Q: What does r²SCAN give for orthorhombic Rb2PO3F [Pnma]?
A: The volume is 18.1 Å³/atom.
In the lab, Rb2PO3F (Pnma) shows a volume of 18.15 Å³/atom (290 K, diffraction).

Q: What does r²SCAN give for Y2Cu7Al12 [P-3]?
A: The colour CIELAB (L*) is 85, the colour CIELAB (a*) is 0.00, the colour CIELAB (b*) is 1 and the colour CIELAB (C*) is 1.

Task: estimate the r²SCAN with spin–orbit coupling result for C8H8F4I2N2 [P21/c].
Answer: valence spin splitting 0.00 meV, valence spin splitting coefficient α 0.00 eV Å, conduction spin splitting 0.00 meV and conduction spin splitting coefficient α 0.00 eV Å

Task: estimate the r²SCAN result for neptunium-237 Mössbauer spectra of tetragonal NpRh2Si2 [I4/mmm].
Answer: isomer shift against NpAl2 (Np) 12 mm/s

Task: estimate the r²SCAN result for trigonal Y3ScC2Se2 [P3m1].
Answer: hole mass (in the ab plane) 0.39 m_e and hole mass (along c) 0.38 m_e

Task: estimate the r²SCAN result for CaPb2As2O6 [C2/m].
Answer: volume 16.3 Å³/atom

Q: What does r²SCAN+rVV10 give for triclinic Li2PaSnCl8 [P-1]?
A: The sizes of spin moments (with spin-orbit coupling, Pa) is 0.85 μB and the net spin moment (with spin-orbit coupling) is 0.94 μB per formula unit.

Q: What does r²SCAN+rVV10 give for SeS [C2]?
A: The field gradient Vzz (Se) is -58.3 ×10²¹ V/m², the field gradient's asymmetry (Se) is 0.46, the field gradient Vzz (S) is -24.8 ×10²¹ V/m², the field gradient's asymmetry (S) is 0.63, the quadrupole coupling size (S) is 41.7 MHz and the highest NQR line (S) is 22.2 MHz.

Task: estimate the r²SCAN result for CuTeF6 [C2/c].
Answer: volume 14.0 Å³/atom

Task: estimate the r²SCAN result for Au10Zn2Bi [Fmmm].
Answer: unscreened plasma energy of free electrons 5.22 eV, least unscreened plasma energy over polarisations 4.55 eV, plasmonic quality −ε1/ε2 at 633 nm 0.58, sunlight absorbed by an opaque piece 30 %, daylight through a 10 nm film 28 % and width of hyperbolic range 0.00 eV

Task: estimate the r²SCAN result for La2Ir3CuSi4 [P-4m2].
Answer: interband ε2 (3 eV) 8.3 and interband ε2 (5 eV) 8.4

Q: What does r²SCAN give for rhombohedral Y2NiZn16 [R3m]?
A: The interband ε2 (3 eV) is 18 and the interband ε2 (5 eV) is 6.7.